DFT results

We ran GLLB-SC on post-perovskite MgGeO3 (+2% biaxial strain in the (100) plane) and found that its calculated E_gap is 5.0 eV. In experiments on unstrained MgGeO3 (Pbca), the optical gap is 5.68 eV (polycrystal, 295 K, diffuse reflectance).
When IrPd2Ge4 [P-1] (-2% uniaxial strain along [001]) is calculated with DFT (PBEsol) (remark: doubtful: it relaxed to a cell whose proportions differ from the given one's by over 8%), the calculated E_gap is 0.0 eV.
We ran HSE06 hybrid DFT on wurtzite MgTe (-4.5% uniaxial strain along [11-20], other dimensions held) and found that its calculated E_gap is 3.3 eV. When unstrained MgTe (β, wurtzite, P63mc) is measured, the band gap is 3.49 eV (direct).
We ran Hartree-Fock on CsK2AsO4 [I-42m] (-0.5% uniaxial strain along [110]) and found that its calculated E_gap is 13.3 eV.
When Zr2Sn2S7Se [P3m1] is calculated with LDA (VWN), the calculated E_gap is 0.6 eV.
When Mg2SnCdS4 [C2/m] (on the lattice of Mg2SnCdSe4) is calculated with B3LYP, the calculated E_gap is 2.0 eV.
We ran mBJ on GeSe2 [I-42d] (at 8 GPa) and found that its calculated E_gap is 1.3 eV. As measured, GeSe2 (amorphous) at ambient pressure has an optical gap of 2.2 eV (optical absorption).
When Ga5AsSb4 [I-4] is calculated with HSE06 hybrid DFT, the calculated E_gap is 0.8 eV. In the lab, GaAs0.2Sb0.8 (alloy, F-43m) shows a band gap of 0.68 eV (polycrystal, 300 K, optical).
We ran BLYP on Bi2ScS4I [C2/m] and found that its calculated E_gap is 1.5 eV.
We ran HSE06@PBE on TlPbI3 [Cmcm] (+3.6% biaxial strain in the (001) plane) and found that its calculated E_gap is 2.7 eV. Experimentally, unstrained TlPbI3 (Cmcm) has a band gap of 2.23 eV (powder, 295 K, diffuse reflectance).
We ran CAM-B3LYP on PbSrInSbO6 [F-43m] and found that its calculated E_gap is 6.3 eV.
We ran DD-r2SCANH on 4H-SiC [P63mc] (+1.2% shear strain between [1-100] and [0001]) and found that its calculated E_gap is 3.4 eV. As measured, unstrained SiC (4H, P63mc) has a band gap of 3.26 eV (300 K).
When Ti5Ir [C2/m] is calculated with r2SCAN+D3(BJ)-ATM, the calculated E_gap is 0.0 eV.
We ran mBEEF on HoSb2O4I [P4/mmm] and found that its calculated E_gap is 1.0 eV.
When K2CuAgHf2O6 [Amm2] is calculated with DFT (PBEsol), the calculated E_gap is 1.8 eV.
When SnPt2S4Se2 [P3m1] is calculated with MS-PBEl, the calculated E_gap is 0.7 eV.
We ran PBEsol+DMFT on Ni3Sb [Pm-3m] and found that its calculated E_gap is 0.0 eV.
We ran r2SCAN meta-GGA on Pt7Pb [Fm-3m] (+2% biaxial strain in the (110) plane) and found that its calculated E_gap is 0.0 eV.
When RhSn4 [P3121] (+2% biaxial strain in the (11-20) plane) is calculated with r2SCAN+SOC, the calculated E_gap is 0.0 eV.
We ran TPSSh on NiPbH6 [R-3m] (+2.4% biaxial strain in the (10-10) plane, other dimensions held) and found that its calculated E_gap is 3.1 eV.
We ran HISS on PbGe2SeTe2 [I4/mmm] and found that its calculated E_gap is 0.9 eV.
When InBi2Te4 [R-3m] (R-3m order with 40% unlike pairs) is calculated with HSE06+D3(BJ), the calculated E_gap is 0.0 eV.
We ran DD-r2SCANH on C26H26S2 [P-1] (at 4 GPa) and found that its calculated E_gap is 3.4 eV.
When BaMoAsO6 [P312] is calculated with HSE06 hybrid DFT, the calculated E_gap is 1.6 eV.